Calculations on the strontium calcium titanium oxide Sr2CaTi3O9 (Cmmm, No. 65) (-2% uniaxial strain along [010]) with LDA yield a distance from calcium to the furthest atom in its first coordination sphere of 2.738 angstrom and a strain averaged over the two transverse directions of 0.538 %.
With LDA, we obtain for monoclinic cupric fluoride (remark: not the ground state; doubtful: it includes the strain energy of another functional's geometry) an E_form of -1.6 eV atom⁻¹. In the lab, it shows a formation enthalpy of -539 kJ/mol, or -1.86 eV/atom (298 K).
With GGA-PBE, we obtain for the indium sodium oxide In3Na5O4 (Fmmm, No. 69) an E_form of -0.9 eV atom⁻¹.
With PET-OMat-S (machine-learned potential), we obtain for WCuAl10 intermetallic (R-3, No. 148) a compression modulus of 103 GPa.
Calculations on MgIn2GeO6 (P-6m2, No. 187) (at 2 GPa) with LDA yield an a-axis length of 3.395 angstrom, a lattice parameter c of 11.40 angstrom, a volumetric mass density of 6.166 g/cc, an average nearest-neighbor distance ⟨dNN⟩ of 1.933 angstrom, a shortest O–X distance (X in the first shell) of 1.762 angstrom and a distance from oxygen to the furthest atom in its first coordination sphere of 2.060 angstrom.
Calculations on indium(III) nitride (F-43m, No. 216) with GGA-PBEsol yield a compression modulus of 137 GPa. When InN (wurtzite, P63mc) is measured, the bulk modulus is 125 GPa (X-ray diffraction).
With LDA, we obtain for rock-salt ZrN (Fm-3m) a compression modulus of 288 GPa. Experimentally, it has a bulk modulus of 248 GPa.
With GGA-PBE, we obtain for the zirconium titanium oxide ZrTi3O8 (C222, No. 21) (+1% uniaxial strain along [001]) an effective mass of electrons of 0.69 m_e.